Relaxed structures from a DFT study of interstitial Fe in HfSiO4 (I41/amd)

They can include metastable forms and reference structures, such as a clean host or a free molecule. Learned potentials proposed many of the starting structures, and made any amorphous part.

A periodic cell (FeHf16O64Si16, charge +3, net moment 5 μB), relaxed in DD-RSH-CAM with forces of up to 0.13 eV/Å left:
97
Lattice="6.5812 -6.5812 5.9708 6.5812 6.5812 5.9708 -6.5812 -6.5812 5.9708" pbc="T T T"
Fe 1.636 0.137 1.49
O -1.197 -1.713 2.626
O 1.225 -1.452 2.617
Si -0.009 -1.61 3.721
Hf 3.376 1.668 3.767
O 3.319 -0.466 4.115
O 3.312 -2.875 4.163
O 0.06 -2.836 4.758
O -0.028 -0.405 4.788
Hf 0.021 -4.934 5.194
Si 3.29 -1.641 5.232
O -2.091 -4.864 5.542
O 2.07 -4.954 5.646
O 4.455 -4.96 5.624
O 2.071 1.627 5.564
O 4.491 1.652 5.629
O -4.577 -5.108 5.986
O 2.079 -1.644 6.291
O 4.493 -1.638 6.299
Hf 6.372 4.758 6.621
Si 3.268 -4.944 6.729
Si -3.136 -4.843 6.716
Hf -0.004 -1.655 6.715
Hf 6.571 -1.637 6.72
Si 3.256 1.637 6.675
O -0.038 -6.148 7.116
O -0.018 -3.74 7.113
O 6.423 -3.715 7.092
O 6.584 0.421 7.114
O 6.612 2.816 7.116
O 6.37 -6.145 7.151
O -3.097 -6.145 7.766
O 3.312 -6.148 7.802
O -3.15 -3.715 7.825
O 3.291 -3.74 7.805
O 3.263 0.441 7.761
O 3.259 2.84 7.756
Hf 3.259 -8.226 8.225
Si 0.006 -4.944 8.188
Si 6.408 -4.843 8.202
Hf 3.276 -1.655 8.203
Si 6.593 1.606 8.194
Hf -3.097 -8.406 8.297
O -1.143 -8.273 8.64
O 1.23 -8.219 8.618
O 5.352 -1.663 8.639
O 7.765 -1.684 8.612
O -1.22 -1.639 8.619
O 1.194 -1.644 8.626
O 7.849 -5.107 8.932
O 5.379 1.637 9.237
O -1.182 -4.959 9.294
O 1.204 -4.953 9.271
O 7.784 1.622 9.279
O 5.364 -4.863 9.377
Hf 3.332 1.641 9.593
Si 0.065 -8.247 9.715
Hf 3.251 -4.936 9.725
Si 6.567 -1.667 9.699
Si -0.017 -1.642 9.686
Hf 9.844 1.588 9.72
O 3.244 -9.468 10.12
O 3.295 -7.041 10.114
O 9.818 -2.871 10.114
O 9.835 -0.461 10.115
O 3.301 -0.405 10.129
O 3.213 -2.836 10.16
O 0.036 -9.452 10.774
O 0.019 -7.042 10.773
O -0.039 -2.875 10.756
O 6.611 -2.886 10.769
O -0.047 -0.466 10.803
O 6.559 -0.46 10.775
Hf -0.102 -11.493 11.149
Si 3.287 -8.248 11.19
Hf 0.011 -4.994 11.167
Si 9.79 -1.666 11.173
Si 3.282 -1.61 11.197
Hf 6.521 -4.942 11.297
O 2.07 -4.959 11.611
O 4.476 -4.944 11.652
O 4.503 -8.244 12.249
O 10.997 -1.692 12.249
O 2.089 -8.265 12.276
O 4.47 -1.713 12.292
O 8.625 -1.638 12.271
O 2.048 -1.452 12.301
Si 3.261 -4.976 12.695
Hf 6.595 -1.645 12.667
O 6.591 -6.141 13.128
O 6.596 -3.741 13.132
O 3.27 -6.161 13.776
O 3.242 -3.766 13.772
Hf 3.284 -8.219 14.165
Si 6.598 -4.944 14.213
O 7.784 -4.954 15.323
O 5.363 -4.929 15.259

A periodic cell (FeHf16O64Si16, charge +4, net moment 4 μB), relaxed in HSE06 with forces of up to 0.12 eV/Å left:
97
Lattice="6.5812 -6.5812 5.9708 6.5812 6.5812 5.9708 -6.5812 -6.5812 5.9708" pbc="T T T"
Fe 1.655 0.174 1.503
O -1.184 -1.696 2.631
O 1.258 -1.447 2.634
Si 0.001 -1.598 3.739
Hf 3.403 1.69 3.804
O 3.331 -0.443 4.116
O 3.323 -2.876 4.185
O 0.077 -2.835 4.77
O -0.011 -0.38 4.802
Hf 0.038 -4.929 5.203
Si 3.3 -1.624 5.245
O -2.083 -4.86 5.538
O 2.063 1.637 5.553
O 4.506 1.672 5.642
O 4.489 -4.98 5.655
O 2.08 -4.944 5.662
O -4.604 -5.084 5.998
O 2.08 -1.628 6.304
O 4.51 -1.624 6.314
Hf 6.383 4.749 6.628
Si 3.281 -4.933 6.75
Si -3.145 -4.79 6.689
Hf 0.005 -1.65 6.729
Hf 6.577 -1.623 6.732
Si 3.251 1.652 6.678
O -0.043 -6.145 7.115
O -0.01 -3.726 7.117
O 6.42 -3.724 7.091
O 6.594 0.419 7.124
O 6.646 2.826 7.128
O 6.474 -6.189 7.196
O -3.18 -6.175 7.721
O 3.338 -6.141 7.828
O -3.135 -3.719 7.849
O 3.307 -3.723 7.83
O 3.262 0.447 7.761
O 3.256 2.865 7.757
Hf 3.267 -8.21 8.234
Si 0.015 -4.937 8.192
Si 6.418 -4.821 8.222
Hf 3.279 -1.642 8.209
Si 6.613 1.609 8.207
Hf -3.101 -8.417 8.323
O -1.148 -8.248 8.649
O 1.239 -8.199 8.623
O 5.347 -1.666 8.65
O 7.777 -1.697 8.621
O -1.224 -1.635 8.627
O 1.207 -1.629 8.635
O 7.915 -5.143 8.856
O 5.386 1.652 9.246
O -1.194 -4.98 9.287
O 1.213 -4.946 9.282
O 7.804 1.621 9.301
O 5.392 -4.874 9.404
Hf 3.349 1.658 9.572
Si 0.07 -8.228 9.724
Hf 3.25 -4.925 9.74
Si 6.571 -1.666 9.711
Si -0.014 -1.628 9.695
Hf 9.848 1.595 9.737
O 3.247 -9.467 10.127
O 3.307 -7.021 10.126
O 9.821 -2.867 10.129
O 3.307 -0.373 10.132
O 9.844 -0.445 10.12
O 3.192 -2.827 10.186
O 0.044 -9.446 10.783
O 0.023 -7.024 10.792
O -0.028 -2.876 10.762
O 6.621 -2.897 10.782
O -0.047 -0.445 10.817
O 6.556 -0.449 10.787
Hf -0.097 -11.474 11.127
Si 3.294 -8.238 11.2
Hf 0.02 -4.987 11.18
Si 3.289 -1.579 11.201
Si 9.796 -1.649 11.188
Hf 6.507 -4.933 11.351
O 2.061 -4.959 11.614
O 4.474 -4.927 11.662
O 2.089 -8.272 12.291
O 4.517 -8.24 12.262
O 4.46 -1.695 12.316
O 11.013 -1.669 12.264
O 8.626 -1.618 12.288
O 2.022 -1.374 12.315
Si 3.25 -4.971 12.707
Hf 6.598 -1.631 12.678
O 6.593 -6.139 13.148
O 6.6 -3.718 13.152
O 3.274 -6.159 13.79
O 3.216 -3.752 13.783
Hf 3.29 -8.202 14.178
Si 6.606 -4.932 14.229
O 5.357 -4.908 15.268
O 7.799 -4.943 15.34

A periodic cell (FeHf16O64Si16, charge -2), relaxed in HSE06 with forces of up to 0.18 eV/Å left:
97
Lattice="6.5812 -6.5812 5.9708 6.5812 6.5812 5.9708 -6.5812 -6.5812 5.9708" pbc="T T T"
O -1.192 -1.617 2.623
O 1.227 -1.663 2.651
Si 0 -1.61 3.718
Hf 3.22 1.615 3.66
O 3.3 -2.873 4.172
O 3.276 -0.454 4.206
O -0.017 -2.833 4.795
O 0.048 -0.408 4.801
Hf -0.103 -4.917 5.255
Si 3.295 -1.669 5.257
O 4.474 -4.904 5.607
O 4.509 1.63 5.634
O -2.211 -5 5.651
O 2.04 -4.921 5.66
O 2.066 1.572 5.704
O 2.08 -1.681 6.322
O 4.507 -1.658 6.327
Si -3.608 -4.956 6.661
Si 3.287 -4.92 6.701
Hf 6.588 -1.698 6.731
Hf -0.005 -1.629 6.697
Si 3.31 1.622 6.713
Hf 6.529 4.912 6.658
O 6.367 -6.193 7.011
O -0.037 -3.716 7.125
O 6.604 -3.735 7.149
O 6.556 2.833 7.124
O -0.012 -6.136 7.152
O 6.583 0.408 7.151
Fe -4.914 -6.455 7.478
O 3.301 -6.139 7.772
O -3.303 -3.731 7.77
O 3.328 -3.719 7.801
O 3.337 0.419 7.796
O 3.303 2.861 7.769
O -3.033 -6.201 7.913
Hf 3.313 -8.206 8.188
Si 0 -4.917 8.225
Hf 3.295 -1.63 8.228
Si 6.582 1.632 8.213
Hf -3.233 -8.252 8.273
Si 6.913 -4.952 8.267
O -1.168 -8.247 8.641
O 1.247 -8.236 8.649
O -1.215 -1.654 8.6
O 1.211 -1.677 8.604
O 5.365 -1.632 8.641
O 7.787 -1.637 8.655
O 5.505 -5.005 9.269
O -1.184 -4.896 9.323
O 1.25 -4.919 9.264
O 5.373 1.663 9.299
O 7.793 1.663 9.287
O 7.777 -4.341 9.571
Si 0.031 -8.238 9.722
Hf 3.391 -4.921 9.672
Si -0.003 -1.665 9.671
Si 6.564 -1.617 9.727
Hf 9.867 1.629 9.708
Hf 3.279 1.717 9.694
O 3.44 -9.337 10.021
O 3.292 -6.962 10.12
O 9.932 -2.857 10.099
O 3.304 -2.834 10.131
O 3.247 -0.409 10.124
O 9.853 -0.437 10.114
O 0.014 -0.447 10.721
O -0.058 -9.436 10.793
O 0.02 -7.017 10.782
O -0.005 -2.867 10.759
O 6.58 -0.377 10.776
O 6.42 -2.748 10.879
Hf 0.05 -11.536 11.241
Si 3.308 -8.2 11.17
Hf -0.003 -4.951 11.185
Hf 6.588 -4.86 11.2
Si 9.845 -1.662 11.173
Si 3.292 -1.611 11.207
O 2.084 -10.962 11.328
O 2.075 -4.92 11.609
O 4.496 -4.92 11.595
O 2.084 -8.222 12.241
O 8.628 -1.658 12.246
O 4.509 -8.211 12.253
O 11.045 -1.662 12.256
O 2.062 -1.648 12.272
O 4.481 -1.622 12.303
Si 3.286 -4.95 12.681
Hf 6.557 -1.621 12.71
O 6.527 -6.161 13.1
O 6.565 -3.718 13.122
O 3.288 -6.174 13.746
O 3.312 -3.751 13.771
Hf 3.286 -8.28 14.163
Si 6.556 -4.955 14.177
O 7.799 -5.001 15.187
O 5.361 -4.945 15.264

A periodic cell (FeHf16O64Si16, net moment 2 μB), relaxed in HSE06 with forces of up to 0.21 eV/Å left:
97
Lattice="6.5812 -6.5812 5.9708 6.5812 6.5812 5.9708 -6.5812 -6.5812 5.9708" pbc="T T T"
Fe 1.753 0.106 1.612
O -1.191 -1.651 2.642
O 1.237 -1.692 2.684
Si -0.002 -1.665 3.743
Hf 3.349 1.647 3.748
O 3.322 -2.881 4.178
O 3.275 -0.449 4.175
O -0.021 -2.869 4.824
O -0.007 -0.437 4.797
Si 3.286 -1.658 5.248
Hf -0.07 -4.946 5.256
O -4.533 -4.716 5.483
O 4.476 -4.932 5.633
O 2.07 1.637 5.637
O -2.158 -4.974 5.655
O 2.044 -4.945 5.654
O 4.5 1.641 5.653
O 2.065 -1.667 6.31
O 4.5 -1.636 6.318
Si -3.429 -4.978 6.733
Si 3.268 -4.932 6.718
Hf -0.009 -1.652 6.726
Hf 6.579 -1.623 6.717
Si 3.276 1.641 6.721
Hf 6.536 4.885 6.695
O 6.436 -6.114 7.14
O -0.028 -3.726 7.144
O 6.544 -3.683 7.117
O 6.57 0.435 7.146
O 6.564 2.845 7.14
O -0.011 -6.153 7.157
O 3.301 -6.142 7.798
O -3.285 -3.739 7.813
O 3.283 -3.717 7.795
O 3.275 0.428 7.794
O 3.284 2.863 7.785
O -2.92 -6.179 7.905
Hf 3.305 -8.22 8.209
Si -0.002 -4.932 8.223
Si 6.534 -4.857 8.209
Hf 3.284 -1.638 8.22
Si 6.565 1.64 8.229
Hf -3.177 -8.311 8.266
O -1.147 -8.261 8.628
O 1.252 -8.217 8.636
O -1.216 -1.635 8.64
O 1.205 -1.642 8.63
O 5.361 -1.64 8.642
O 7.787 -1.64 8.622
O 7.778 -4.961 9.274
O -1.171 -4.887 9.346
O 1.223 -4.932 9.286
O 5.355 -4.872 9.306
O 5.355 1.646 9.305
O 7.776 1.645 9.3
Si 0.047 -8.213 9.71
Hf 3.279 -4.929 9.708
Si 0 -1.631 9.71
Si 6.581 -1.641 9.706
Hf 9.839 1.618 9.716
Hf 3.265 1.672 9.707
O 3.347 -9.401 10.081
O 3.303 -6.996 10.13
O 3.271 -2.854 10.128
O 9.866 -2.865 10.126
O 3.275 -0.429 10.133
O 9.859 -0.443 10.12
O -0.01 -9.418 10.777
O 0.016 -6.999 10.781
O 6.606 -2.861 10.773
O 0.003 -2.848 10.788
O 0.016 -0.421 10.793
O 6.571 -0.436 10.792
Hf -0.029 -11.476 11.133
Si 3.301 -8.223 11.193
Hf 0.004 -4.93 11.208
Hf 6.576 -4.939 11.201
Si 9.856 -1.651 11.194
Si 3.301 -1.642 11.204
O 2.072 -4.934 11.623
O 4.497 -4.947 11.616
O 2.077 -8.239 12.258
O 4.503 -8.232 12.28
O 4.518 -1.695 12.272
O 2.08 -1.646 12.289
O 8.653 -1.642 12.273
O 11.069 -1.649 12.266
Si 3.289 -4.969 12.694
Hf 6.596 -1.646 12.688
O 6.55 -6.156 13.086
O 6.565 -3.726 13.088
O 3.274 -6.181 13.764
O 3.297 -3.769 13.782
Hf 3.287 -8.262 14.178
Si 6.551 -4.942 14.156
O 5.347 -4.938 15.247
O 7.767 -4.946 15.211

A periodic cell (FeHf16O64Si16, charge -1, net moment 1 μB), relaxed in HSE06 with forces of up to 0.32 eV/Å left:
97
Lattice="6.5812 -6.5812 5.9708 6.5812 6.5812 5.9708 -6.5812 -6.5812 5.9708" pbc="T T T"
Fe 1.513 0.114 1.397
O -1.221 -1.655 2.66
O 1.221 -1.71 2.65
Si 0.001 -1.614 3.72
Hf 3.255 1.674 3.76
O 3.293 -2.843 4.149
O 3.266 -0.419 4.147
O 0 -2.826 4.806
O 0.049 -0.404 4.797
Hf -0.005 -4.904 5.225
Si 3.293 -1.629 5.224
O -4.478 -4.895 5.584
O -2.078 -4.887 5.642
O 4.453 -4.874 5.586
O 4.51 1.639 5.635
O 2.059 -4.92 5.65
O 2.094 1.613 5.706
O 2.09 -1.641 6.307
O 4.507 -1.629 6.294
Si -3.297 -4.883 6.717
Si 3.29 -4.922 6.707
Hf 6.586 -1.695 6.732
Hf 0.003 -1.623 6.696
Si 3.324 1.639 6.738
Hf 6.502 4.915 6.653
O 6.211 -6.171 6.997
O -0.006 -6.125 7.136
O 0.007 -3.704 7.136
O 6.582 -3.736 7.136
O 6.593 0.409 7.144
O 6.561 2.827 7.105
O -3.147 -6.135 7.785
O 3.296 -6.142 7.774
O -3.267 -3.692 7.803
O 3.322 -3.719 7.792
O 3.335 0.43 7.815
O 3.309 2.86 7.802
Hf -3.273 -8.253 8.231
Hf 3.289 -8.218 8.207
Si 6.827 -4.984 8.245
Si 0.015 -4.915 8.219
Hf 3.302 -1.645 8.211
Si 6.582 1.636 8.2
O -1.2 -8.22 8.643
O 1.221 -8.216 8.632
O 1.224 -1.661 8.609
O -1.211 -1.642 8.591
O 5.367 -1.637 8.626
O 7.793 -1.641 8.662
O 5.472 -4.98 9.282
O -1.198 -4.921 9.294
O 1.245 -4.932 9.276
O 5.377 1.661 9.286
O 7.797 1.672 9.275
O 7.797 -4.454 9.543
Si 0.013 -8.23 9.713
Hf 3.383 -4.936 9.674
Si -0.002 -1.662 9.666
Si 6.563 -1.619 9.721
Hf 3.295 1.661 9.703
Hf 9.869 1.659 9.696
O 3.282 -9.42 10.112
O 3.294 -7.002 10.111
O 3.314 -2.856 10.115
O 9.918 -2.832 10.121
O 3.292 -0.429 10.131
O 9.856 -0.414 10.122
O -0.021 -2.874 10.74
O -0.01 -0.443 10.713
O 0.003 -9.444 10.78
O 0.016 -7.02 10.784
O 6.572 -0.379 10.767
O 6.451 -2.762 10.864
Hf -0.041 -11.533 11.225
Si 3.29 -8.212 11.191
Hf 0.017 -4.95 11.184
Hf 6.595 -4.865 11.195
Si 3.295 -1.649 11.194
Si 9.835 -1.631 11.191
O 2.088 -4.929 11.605
O 4.506 -4.928 11.601
O 2.086 -8.221 12.278
O 4.508 -8.206 12.253
O 2.064 -1.683 12.257
O 11.02 -1.664 12.278
O 4.477 -1.623 12.298
O 8.618 -1.637 12.256
Si 3.296 -4.937 12.677
Hf 6.556 -1.615 12.704
O 6.578 -6.144 13.113
O 6.579 -3.707 13.125
O 3.292 -6.147 13.755
O 3.314 -3.733 13.764
Hf 3.287 -8.214 14.184
Si 6.586 -4.933 14.187
O 7.808 -4.943 15.242
O 5.367 -4.933 15.255

A periodic cell (FeHf16O64Si16, charge -1, atomic moments summing to 1.1 μB), relaxed in r2SCAN with forces of up to 0.12 eV/Å left:
97
Lattice="6.5812 -6.5812 5.9708 6.5812 6.5812 5.9708 -6.5812 -6.5812 5.9708" pbc="T T T"
Fe 1.722 0.127 1.591
O -1.201 -1.626 2.629
O 1.223 -1.703 2.665
Si -0.011 -1.653 3.733
Hf 3.335 1.643 3.726
O 3.31 -2.871 4.177
O 3.295 -0.433 4.206
O -0.031 -2.863 4.817
O 0.013 -0.428 4.797
Hf -0.088 -4.936 5.256
Si 3.292 -1.657 5.259
O -2.179 -4.973 5.649
O 4.483 -4.911 5.616
O 4.513 1.65 5.642
O 2.038 -4.925 5.651
O 2.067 1.637 5.674
O 2.065 -1.665 6.32
O 4.508 -1.641 6.332
Si -3.537 -4.954 6.688
Si 3.277 -4.915 6.705
Hf -0.008 -1.642 6.715
Hf 6.583 -1.644 6.715
Si 3.295 1.646 6.722
Hf 6.544 4.897 6.691
O -0.006 -6.148 7.149
O 6.387 -6.149 7.094
O -0.031 -3.715 7.135
O 6.56 -3.691 7.12
O 6.582 0.422 7.143
O 6.554 2.842 7.129
O 3.299 -6.132 7.787
O -3.287 -3.717 7.798
O 3.299 -3.702 7.795
O 3.308 0.427 7.791
O 3.302 2.879 7.783
O -2.973 -6.164 7.918
Hf 3.309 -8.198 8.197
Si 0.01 -4.925 8.221
Si 6.652 -4.905 8.198
Hf 3.29 -1.623 8.229
Si 6.577 1.638 8.223
Hf -3.222 -8.253 8.273
O -1.163 -8.234 8.622
O 1.253 -8.225 8.639
O 1.209 -1.65 8.616
O -1.221 -1.638 8.626
O 5.36 -1.627 8.641
O 7.792 -1.647 8.624
O -1.166 -4.89 9.338
O 1.247 -4.92 9.277
O 5.402 -4.918 9.278
O 5.365 1.652 9.306
O 7.793 1.655 9.293
O 7.795 -4.825 9.395
Si 0.033 -8.216 9.708
Hf 3.324 -4.908 9.691
Si 0 -1.638 9.697
Si 6.58 -1.631 9.71
Hf 9.856 1.637 9.71
Hf 3.277 1.712 9.701
O 3.412 -9.35 10.038
O 3.295 -6.956 10.124
O 9.878 -2.86 10.116
O 3.295 -2.835 10.122
O 3.248 -0.401 10.127
O 9.853 -0.427 10.112
O -0.049 -9.423 10.778
O 0.019 -6.995 10.781
O -0.002 -2.855 10.777
O 6.57 -2.836 10.8
O 0.021 -0.423 10.772
O 6.577 -0.412 10.787
Hf 0.02 -11.499 11.171
Si 3.307 -8.196 11.178
Hf 0.012 -4.931 11.2
Hf 6.583 -4.92 11.195
Si 3.293 -1.615 11.205
Si 9.85 -1.643 11.186
O 2.074 -11.047 11.359
O 2.073 -4.91 11.618
O 4.503 -4.921 11.6
O 2.075 -8.224 12.244
O 4.509 -8.209 12.271
O 2.065 -1.675 12.28
O 4.512 -1.647 12.276
O 8.638 -1.637 12.267
O 11.065 -1.644 12.259
Si 3.294 -4.943 12.691
Hf 6.577 -1.639 12.693
O 6.539 -6.159 13.083
O 6.561 -3.715 13.098
O 3.283 -6.172 13.754
O 3.314 -3.746 13.787
Hf 3.288 -8.262 14.168
Si 6.554 -4.945 14.16
O 7.787 -4.971 15.194
O 5.358 -4.942 15.262
